{"compound": "ZrTiN2", "space_group": "C2/m", "system": "-1.5% uniaxial strain along [100]", "method": "PET-OMat-S (machine-learned potential)", "volume [Å³ per atom]": 10.9}
{"compound": "Co₅Zr", "space_group": "F-43m, cubic", "method": "HSE06 hybrid DFT", "volume [Å³ per atom]": 13.4}
{"compound": "C₈H₇NS₂", "space_group": "P2₁, monoclinic", "method": "rVV10", "volume [Å³ per atom]": 11.0}
{"compound": "AlKSiO₄", "space_group": "I-4, tetragonal", "system": "-0.5% (001) biaxial strain", "observed": "unstrained AlKSiO4 (P63): volume 14.35 Å³/atom (diffraction)", "method": "HSE06 hybrid DFT", "volume [Å³ per atom]": 15.4}
{"compound": "AuCoLa₂Mg", "space_group": "P4/mmm, tetragonal", "method": "r2SCAN meta-GGA", "volume [Å³ per atom]": 25.8}
{"compound": "Mo₈W₂Ta", "space_group": "C2/m, monoclinic", "method": "SevenNet-l3i5 (machine-learned potential)", "volume [Å³ per atom]": 16.1}
{"compound": "Te₂O₃F₂", "space_group": "P-1, triclinic", "system": "+1.2% strain applied along the [100] axis", "method": "rev-vdW-DF2", "volume [Å³ per atom]": 14.3}
{"compound": "PdCo₂Fe₅", "space_group": "R3m, rhombohedral", "method": "MACE-MPA-0 (machine-learned potential)", "volume [Å³ per atom]": 12.3}
{"compound": "NiPdCa", "space_group": "Imma, orthorhombic", "method": "DFT (PBEsol)", "volume [Å³ per atom]": 16.5}
{"compound": "Al₃Ir₇", "space_group": "C2/m, monoclinic", "method": "r2SCAN meta-GGA", "volume [Å³ per atom]": 14.0}
{"compound": "HfAg₂Rb₂Te₄", "space_group": "C2/m, monoclinic", "method": "r2SCAN meta-GGA", "volume [Å³ per atom]": 32.2}
{"compound": "CaPdGa", "space_group": "P21/c", "system": "+3% biaxial strain in the (100) plane", "method": "PET-OMat-S (machine-learned potential)", "volume [Å³ per atom]": 21.9}
{"compound": "Tl₃Pt₂", "space_group": "P-3m1, trigonal", "method": "r2SCAN meta-GGA", "volume [Å³ per atom]": 22.3}
{"compound": "Mn₂BiF₉", "space_group": "P-3m1, trigonal", "method": "r2SCAN meta-GGA", "volume [Å³ per atom]": 16.7}
{"compound": "CoSc₅", "space_group": "C2/m, monoclinic", "method": "r2SCAN meta-GGA", "volume [Å³ per atom]": 21.6}
{"compound": "C₁₂H₁₀Br₂CdN₂O₄", "space_group": "P-1, triclinic", "method": "MACE-MPA-0+D3(BJ) (machine-learned potential)", "remark": "doubtful: it relaxed to a cell whose proportions differ from the given one's by over 8%", "volume [Å³ per atom]": 11.9}
{"compound": "MoV₂S₈", "space_group": "Cmm2, orthorhombic", "system": "at a pressure of 1 GPa", "method": "rev-vdW-DF2", "volume [Å³ per atom]": 24.6}
{"compound": "Mg₇Se₅Te₂", "space_group": "R3m, rhombohedral", "system": "+1% strain applied along the [11-20] axis", "method": "DFT (PBEsol)", "volume [Å³ per atom]": 28.2}
{"compound": "Sc₆SnTe₁₀", "space_group": "R-3m, rhombohedral", "system": "+3% (0001) biaxial strain", "method": "r2SCAN+D3(BJ)", "volume [Å³ per atom]": 31.4}
{"compound": "PtPdLa₄N₄", "space_group": "Cmmm, orthorhombic", "method": "DFT (PBEsol)", "volume [Å³ per atom]": 17.3}
{"compound": "V₂TaHfC₄", "space_group": "C2/m, monoclinic", "system": "+3% strain applied along the [100] axis", "method": "PET-MAD-S 1.6 (machine-learned potential)", "volume [Å³ per atom]": 10.5}
{"compound": "La2Fe4AsPN2", "space_group": "Amm2", "system": "spins ferromagnetic", "method": "DFT (PBEsol)", "volume [Å³ per atom]": 13.5}
{"compound": "K₃BP₂", "space_group": "C2/c, monoclinic", "observed": "volume 29.20 Å³/atom (diffraction)", "method": "MACE-MPA-0+D3(BJ) (machine-learned potential)", "volume [Å³ per atom]": 27.3}
{"compound": "RhNb₂Ta₃", "space_group": "P4/mmm, tetragonal", "system": "+0.75% (001) biaxial strain", "method": "r2SCAN meta-GGA", "volume [Å³ per atom]": 17.4}